DFT results

Q: What does PBEsol give for Pb4Cd2Se5S (space group C2/m) (remark: doubtful: it relaxed to a cell whose proportions differ from the given one's by over 8%)?
A: The shear modulus (Hill average) is 25.80 GPa, the Young's modulus (Hill average) is 67.43 GPa, the highest zone-centre vibration of the computed cell is 198.4 cm⁻¹, the energy of mixing from Pb2CdS3 and Pb2CdSe3 in the Immm structure is 2.028 meV/atom, the Poisson's ratio (Hill average) is 0.307 and the longitudinal speed of sound in a polycrystal is 3.425 km/s.

Task: estimate the r²SCAN result for cadmium sulfide (CdS) (space group P6_3mc) (remark: without LO-TO splitting).
Answer: highest zone-center phonon 296 cm-1
Experimentally, CdS (F-43m) has a highest zone-centre phonon of 246 cm⁻¹ (film, 4.1 nm, 100 K, in situ resonant Raman).

Q: What does LDA give for W2CoIr3 (space group R-3m) (remark: not the ground state)?
A: The magnetic moment is 0.2 μB/atom.

Task: estimate the LDA result for SnSi4Ge5 (space group Imm2) (remark: doubtful: the gap is so narrow that the bands may be inverted).
Answer: electron effective mass 0.26 m_e

Q: What does PBEsol give for Nowotny–Juza LiMgAs?
A: The Poisson's ratio (Hill average) is 0.197, the longitudinal speed of sound in a polycrystal is 5.711 km/s, the transverse speed of sound in a polycrystal is 3.509 km/s and the elastic Debye temperature is 429.0 K.

Task: estimate the PBEsol result for the Ba-Cd-Cu-Zn compound BaCdCu2Zn (space group I-4m2) (remark: doubtful: it relaxed to a cell whose proportions differ from the given one's by over 8%).
Answer: density of states within about 0.2 eV of the Fermi level 0.468 states/eV per atom, shear modulus (Hill average) 15.50 GPa, Young's modulus (Hill average) 42.56 GPa, elastic constant C11 71.14 GPa, elastic constant C12 40.30 GPa and elastic constant C13 52.64 GPa

Task: estimate the r²SCAN result for barium calcium sulfide (BaCaS2) (space group R-3m) (biaxially strained by +0.8% in the (0001) plane).
Answer: lowest optical phonon at the zone centre (negative if imaginary) 105.8 cm⁻¹

Q: What does r²SCAN give for the La-Co-Rh-Ni compound La2CoRh2Ni (space group C2/m) (under uniaxial strain of -0.8% in the [010] direction)?
A: The density of states within about 0.2 eV of the Fermi level is 0.712 states/eV per atom, the energy relative to the unstrained cell is 0.402 meV/atom and the uniaxial stress, positive in tension is -0.875 GPa.

Task: estimate the HSE06 result for MgGa2SnN4 (space group I-42m).
Answer: calculated band gap 2.4 eV

Q: What does PET-OMat-S (machine-learned potential) give for Ga2B2N2SbAs (space group Cm)?
A: The shear modulus (Hill average) is 72.25 GPa, the Young's modulus (Hill average) is 178.0 GPa, the highest zone-centre vibration of the computed cell is 827.6 cm⁻¹, the energy of mixing from GaBNSb and GaBNAs in the P3m1 structure is 19.53 meV/atom, the Poisson's ratio (Hill average) is 0.232 and the longitudinal speed of sound in a polycrystal is 6.087 km/s.

Task: estimate the PBEsol result for MgCdSi2S6 (space group R3).
Answer: longitudinal speed of sound in a polycrystal 6.121 km/s, transverse speed of sound in a polycrystal 3.164 km/s and elastic Debye temperature 401.5 K

Q: What does MACE-MPA-0 (machine-learned potential) give for CaPdSb2O6 (space group R3) (remark: without LO-TO splitting)?
A: The highest zone-center phonon is 670 cm-1.

Task: estimate the PBEsol result for BaSrYAsO6 (space group F-43m).
Answer: Poisson's ratio (Hill average) 0.275, longitudinal speed of sound in a polycrystal 6.545 km/s, transverse speed of sound in a polycrystal 3.646 km/s and elastic Debye temperature 511.0 K

Q: What does r²SCAN give for Sn3Ge4C (space group P3m1) (uniaxial strain ∥ [0001]: +2%, transverse dimensions constant) (remark: doubtful)?
A: The density of states within about 0.2 eV of the Fermi level is 0.112 states/eV per atom.

Task: estimate the PBEsol result for Rb5AgC2O6F2 (space group Pm) (remark: doubtful).
Answer: hole mass (harmonic mean over directions) 7.208 m_e

Q: What does PET-MAD-S 1.6 (machine-learned potential) give for Al3P2As (space group I-4m2) (P = 2 GPa)?
A: The mean lattice thermal conductivity at 300 K is 59.54 W/(m K), the lattice thermal conductivity across the c axis at 300 K is 66.83 W/(m K) and the mean lattice thermal conductivity at 300 K with a single isotope of each element is 59.54 W/(m K).

Q: What does rVV10 give for ScBi3Se4Cl4 (space group Cm)?
A: The formation energy is -1.1 eV/atom.

Task: estimate the r²SCAN result for MgHgO2 (space group R-3m) (remark: doubtful).
Answer: electron effective mass 0.48 m_e

Task: estimate the PBEsol+DMFT result for indium cobalt nickel antimonide (In2CoNiSb2) (space group R3m).
Answer: calculated band gap 0.0 eV

Q: What does HSE06 give for In2C3N6 (space group R32)?
A: The bulk modulus is 97 GPa.

Task: estimate the PBEsol result for the W-Cr compound W3Cr (space group Fm-3m).
Answer: lowest optical phonon at the zone centre (negative if imaginary) 175.1 cm⁻¹

Task: estimate the PBEsol result for lanthanum hafnium nickel germanide (LaHfNi2Ge2) (space group P-3m1).
Answer: resistivity at 300 K 45 μΩ cm

Q: What does HSE06 give for Hf2Nb2CN2 (space group Imm2)?
A: The calculated band gap is 0.0 eV.

Task: estimate the MACE-MPA-0 (machine-learned potential) result for chromium copper selenide (CrCu3Se4) (space group P-43m).
Answer: bulk modulus 24 GPa

Task: estimate the LDA result for MgHfN2 (space group R-3m) (at 10 GPa).
Answer: calculated smallest direct gap 2.188 eV

Q: What does r²SCAN give for orthorhombic perovskite lanthanum gallate (biaxially strained by +1.5% in the (001) plane) (remark: without LO-TO splitting)?
A: The highest zone-center phonon is 683 cm-1.

Q: What does SevenNet-l3i5 (machine-learned potential) give for PbB2ZrS3O3 (space group P1)?
A: The shear modulus (Hill average) is 19.48 GPa, the Young's modulus (Hill average) is 48.14 GPa, the highest zone-centre vibration of the computed cell is 1224 cm⁻¹, the energy of mixing from PbB2ZrO6 and PbB2ZrS6 in the R-3 structure is 6.434 meV/atom, the Poisson's ratio (Hill average) is 0.236 and the longitudinal speed of sound in a polycrystal is 3.603 km/s.

Task: estimate the PBEsol result for CdIr2Sn2 (space group P-3m1) (+2% biaxial strain in the (0001) plane) (remark: without LO-TO splitting).
Answer: highest zone-center phonon 206 cm-1

Task: estimate the LDA result for titanium molybdenum tantalum selenide (TiMoTaSe6) (space group P3m1) (remark: doubtful: it includes the strain energy of another functional's geometry).
Answer: formation energy -0.8 eV/atom

Q: What does PET-OMat-S (machine-learned potential) give for magnesium mercury zinc telluride (MgHgZn2Te4) (space group P3m1) (biaxially strained by -2% in the (0001) plane)?
A: The lowest optical phonon at the zone centre (negative if imaginary) is 23.62 cm⁻¹.

Q: What does PBEsol give for BaSrCd4Ag2Zn2 (space group Amm2)?
A: The longitudinal speed of sound in a polycrystal is 3.144 km/s, the transverse speed of sound in a polycrystal is 1.454 km/s and the elastic Debye temperature is 169.3 K.

Task: estimate the HSE06 result for HfGe2Si3N8 (space group R-3m).
Answer: calculated band gap 2.4 eV